{"formula": "Hf3N2O3", "sg": "#36", "xc": "PBEsol", "calculated E_g^dir [eV]": 3.346}
{"formula": "PtTa3Si4", "sg": "#6", "case": "(001) biaxial strain, ε = +2%", "xc": "PBEsol", "unit cell dimension a [Å]": 5.139, "cell parameter along the b axis [Å]": 3.956, "cell length c [Å]": 6.088, "calculated density [g/cm3]": 11.57, "mean distance to the closest neighbouring atom [Å]": 2.493, "smallest first-neighbour distance of platinum [Å]": 2.409}
{"formula": "ZrSSe", "case": "atomically thin sheet", "xc": "GFN1-xTB (tight binding)", "conduction-band effective mass [mₑ]": 1.09}
{"formula": "LuYSi2O7", "sg": "#5", "case": "under uniaxial strain of +2.25% in the [010] direction, other dimensions fixed", "xc": "HSE06@PBE", "calculated bandgap energy [eV]": 6.62}
{"formula": "Al3InSc4N8", "sg": "#12", "case": "under uniaxial strain of +1% in the [100] direction, other dimensions fixed", "xc": "PBE", "mean distance to the closest neighbouring atom [Å]": 2.134, "smallest first-neighbour distance of aluminum [Å]": 2.059, "maximum first-shell bond length around aluminum [Å]": 2.362}
{"formula": "bcc indium", "case": "uniaxial [111] strain of -1%", "xc": "PBE", "average volume per atom [A^3/atom]": 27.3, "experiment": "unstrained In (I4/mmm): volume = 25.49 Å³/atom (diffraction)"}
{"formula": "ferroelectric lithium niobate", "sg": "#161", "case": "(11-20) biaxial strain, ε = -1.5%", "xc": "GLLB-SC", "remark": "doubtful", "conduction-band effective mass [mₑ]": 1.54}
{"formula": "Ni6ScAsP3", "sg": "#187", "xc": "r2SCAN", "density of electronic states g(E) within roughly 0.4 eV on either side of the Fermi level [states/eV per atom]": 0.515}
{"formula": "Rb5SeCl3", "sg": "P-62m", "xc": "LDA", "calculated density [g/cm3]": 2.434, "mean distance to the closest neighbouring atom [Å]": 3.117, "unit cell dimension a [Å]": 10.30, "cell length c [Å]": 4.552, "first-shell ⟨d⟩ at the Rb site [Å]": 3.167}
{"formula": "Al4PAs2Sb", "sg": "#8", "xc": "r2SCAN", "m_h* (harmonic average over directions) [mₑ]": 0.270}
{"formula": "Eu6Ir6P17", "sg": "I-43m", "xc": "PBE+U", "net magnetization [μB/atom]": 1.42}
{"formula": "Hg4SSeTe2", "sg": "#160", "xc": "Stillinger-Weber (force field)", "remark": "without LO-TO splitting", "highest phonon wavenumber at q = 0 (without LO–TO splitting) [cm⁻¹]": 323}
{"formula": "Nb2BiTaLi4O12", "sg": "#146", "case": "uniaxial [0001] strain of -3%", "xc": "r2SCAN+D3(BJ)", "remark": "doubtful", "m_h* (harmonic average over directions) [mₑ]": 6.887}
{"formula": "wurtzite gallium arsenide", "case": "uniaxial [1-100] strain of -2.4%", "xc": "LDA", "elastic strain energy [meV atom⁻¹]": 5.051, "σ_uniaxial (tensile > 0) [GPa]": -2.962}
{"formula": "Re2S3Se", "case": "sheet", "xc": "PBE", "remark": "doubtful", "WF [eV]": 4.68}
{"formula": "CaBPF10", "sg": "#189", "xc": "PBE", "calculated density [g/cm3]": 2.768, "mean distance to the closest neighbouring atom [Å]": 1.606, "unit cell dimension a [Å]": 9.893, "cell length c [Å]": 5.772, "mean Ca-site bond distance (CN = 9) [Å]": 2.468}
{"formula": "CrLi2I6O18", "sg": "#143", "xc": "PBE+U", "net magnetization [μB/atom]": 0.07}
{"formula": "GaIn2P2As", "sg": "#156", "xc": "PBE0", "calculated bandgap energy [eV]": 1.57}
{"formula": "ordered MoS1.5Se0.5", "case": "atomically thin sheet, uniaxially strained by +0.75% along a shortest lattice vector", "xc": "GFN1-xTB (tight binding)", "m_h* (harmonic average over directions) [mₑ]": 1.282, "elastic strain energy [meV atom⁻¹]": 0.421, "σ_2D (uniaxial, tensile positive) [N/m]": 0.564}
{"formula": "GaFe3O6", "sg": "#146", "case": "(0001) biaxial strain, ε = -0.5%", "xc": "LDA", "net magnetization [μB/atom]": 0.50}
{"formula": "HgPd3C", "sg": "#221", "xc": "optB88-vdW", "remark": "doubtful: it includes the strain energy of another functional's geometry", "E_f [eV atom⁻¹]": 0.04}
{"formula": "GaInNSb", "sg": "#26", "case": "uniaxial [001] strain of +1%", "xc": "r2SCAN", "density of electronic states g(E) within roughly 0.2 eV on either side of the Fermi level [states/eV per atom]": 0.097, "elastic strain energy [meV atom⁻¹]": 0.847, "σ_uniaxial (tensile > 0) [GPa]": 1.290}
{"formula": "VTaSe5", "sg": "#107", "xc": "PBE", "remark": "doubtful", "maximum local spin moment [Bohr magnetons]": 1.202}
{"formula": "WHfTaC3", "sg": "#107", "xc": "PET-OMat-S (machine-learned potential)", "average volume per atom [A^3/atom]": 11.3}